Simulation summary

Compound & Space group & Case & Method & Remark & Result & observed \\
\hline
Rh5Cu & P4/mmm & at 16 GPa & r2SCAN meta-GGA & without LO-TO splitting & highest-frequency Γ mode without LO–TO splitting 288 cm^-1 & - \\
LaAuZnGa$_{2}$ & I$\bar{4}$m2, #119 & - & r2SCAN meta-GGA & - & ρ$_{calc}$ 8.909 g cm⁻³; mean nearest-neighbor separation 2.699 Å; lattice constant a 4.369 Å; c-axis lattice parameter 10.56 Å; average of the 4 shortest interatomic distances from the Au site 2.592 Å & - \\
Zn$_{2}$MgO$_{3}$ & P$\bar{3}$m1, #164 & - & r2SCAN meta-GGA & - & theoretical energy band gap 2.58 eV & Zn2MgO3 (alloy, P63mc): band gap 3.99 eV (film, optical transmission) \\
BaCuSn3 & I4mm & - & AM05 & - & elastic stiffness c33 89.35 GPa; elastic stiffness c44 31.82 GPa; Hill-averaged Poisson ratio 0.294; speed of sound (longitudinal, polycrystalline) 3.560 km/s; polycrystalline shear wave velocity 1.923 km/s; Debye temperature from elastic constants 214.4 K & - \\
Sr$_{4}$BrCl$_{3}$I$_{4}$ & P1, #1 & - & rVV10 & - & frequency of the highest optical mode at Γ in the computed cell 187.9 cm^-1; harmonic mean of the directional hole effective masses 1.007 m_e & - \\
AgGa$_{3}$As$_{2}$Te$_{2}$ & P$\bar{4}$m2, #115 & - & HSE06 hybrid DFT & without LO-TO splitting & highest-frequency Γ mode without LO–TO splitting 262 cm^-1 & - \\
LuHgOS & Cmme, #67 & - & HSE06 hybrid DFT & - & DOS within ~0.2 eV of E$_{F}$ 0.556 states/eV per atom & - \\
Lu$_{2}$MnCo$_{2}$ & Immm, #71 & - & HSE06 hybrid DFT & doubtful: it relaxed to a cell whose proportions differ from the given one's by over 8% & ΔH$_{f}$ -0.16 eV per atom & - \\
TaFe$_{4}$Pd & F$\bar{4}$3m, #216 & - & r2SCAN meta-GGA & - & magnetic moment 1.52 Bohr magnetons per atom & - \\
LaPtSb & P63/mmc & - & r2SCAN+SOC & - & cell volume per atom 25.5 Å3/atom & - \\
Fe$_{3}$Zn & P4/mmm, #123 & - & MACE-MPA-0 (machine-learned potential) & without LO-TO splitting & highest-frequency Γ mode without LO–TO splitting 223 cm^-1 & - \\
TiRu$_{2}$In & Fm$\bar{3}$m, #225 & - & rSCAN & - & theoretical energy band gap 0.00 eV & - \\